First-principles data

NbWMo2 (space group F-43m) / r2SCAN meta-GGA / cell volume per atom 16.2 Å3/atom
BaNiAl4 (space group Pmma) / r2SCAN meta-GGA / cell volume per atom 20.8 Å3/atom
Cu5MgO8 (space group F-43m, no. 216) / r2SCAN meta-GGA / cell volume per atom 10.1 Å3/atom
VCuSi2 (space group P4/nmm, no. 129) / r2SCAN meta-GGA / cell volume per atom 12.5 Å3/atom
La3Au3Zn (space group C2/m, no. 12) / r2SCAN meta-GGA / cell volume per atom 25.9 Å3/atom
CuPdO3 (space group Cmmm, no. 65) / r2SCAN+U / cell volume per atom 10.6 Å3/atom
V13Fe3 (space group Amm2, no. 38) / r2SCAN meta-GGA / cell volume per atom 12.7 Å3/atom
Hf3Pt12Sn (space group P4/mmm, no. 123) / r2SCAN meta-GGA / cell volume per atom 16.1 Å3/atom
Y6GeAs2Se3 (space group C2/m, no. 12) / r2SCAN meta-GGA / cell volume per atom 24.6 Å3/atom
GaNpO4(OH)2 (space group P-1, no. 2) / r2SCAN meta-GGA / cell volume per atom 10.6 Å3/atom
CsCO (space group I4/mmm, no. 139) / r2SCAN meta-GGA / cell volume per atom 21.5 Å3/atom
NiCu2 (space group Pnma, no. 62) / r2SCAN meta-GGA / cell volume per atom 11.0 Å3/atom
LiGaGeO4 (space group R-3, no. 148) / r2SCAN meta-GGA / cell volume per atom 12.4 Å3/atom [measured: volume 12.41 Å³/atom (diffraction)]
CoInTaS3 (space group P21/m, no. 11) / r2SCAN meta-GGA / cell volume per atom 20.3 Å3/atom
Sn2SbTe4 (space group Cmmm, no. 65) / r2SCAN+rVV10 / cell volume per atom 33.0 Å3/atom
Pd3Bi2Sb (space group Cmcm, no. 63) / r2SCAN meta-GGA / cell volume per atom 21.9 Å3/atom
Hf2NbBi (space group P4/mmm, no. 123) / r2SCAN meta-GGA / cell volume per atom 21.4 Å3/atom
WMo2Te4Se2 (space group P-6m2, no. 187) / r2SCAN+rVV10 / cell volume per atom 24.7 Å3/atom
BaAg8Te6 (space group R-3, no. 148) / r2SCAN+rVV10 / cell volume per atom 28.1 Å3/atom
Cs2NaYAt6 (space group Fm-3m, no. 225) / r2SCAN+rVV10 / cell volume per atom 48.1 Å3/atom
NaYRuH6 (space group F-43m, no. 216) / r2SCAN meta-GGA / cell volume per atom 9.5 Å3/atom
Bi2CuRuO6 (space group P21/c) / r2SCAN meta-GGA / cell volume per atom 12.4 Å3/atom
C13H13BrO3 (space group Cc, no. 9) / r2SCAN+rVV10 / cell volume per atom 9.3 Å3/atom
Ba3AsN (space group P63/mmc, no. 194) / r2SCAN+rVV10 / cell volume per atom 29.8 Å3/atom
Pd4Pt5Cu (space group P4/mmm) / r2SCAN meta-GGA / cell volume per atom 14.8 Å3/atom
YAgGa5 (space group P4/mmm, no. 123) / r2SCAN meta-GGA / cell volume per atom 19.4 Å3/atom
Ca2LaSbO6 (space group R-3, no. 148) / r2SCAN meta-GGA / cell volume per atom 14.5 Å3/atom
YScPd4Al2 (space group P-6m2, no. 187) / r2SCAN meta-GGA / cell volume per atom 17.8 Å3/atom
Sr2PtCl8 (space group C2/m) / r2SCAN+rVV10 / cell volume per atom 28.8 Å3/atom
Ag2VO(P2O7) (space group P21/c) / r2SCAN+U / cell volume per atom 12.6 Å3/atom [measured: volume 12.59 Å³/atom (diffraction)]
TiRu4Si3 (space group Pmmm, no. 47) / r2SCAN meta-GGA / cell volume per atom 12.8 Å3/atom
BaEuCu2S2F2 (space group P4mm, no. 99) / r2SCAN meta-GGA / cell volume per atom 17.6 Å3/atom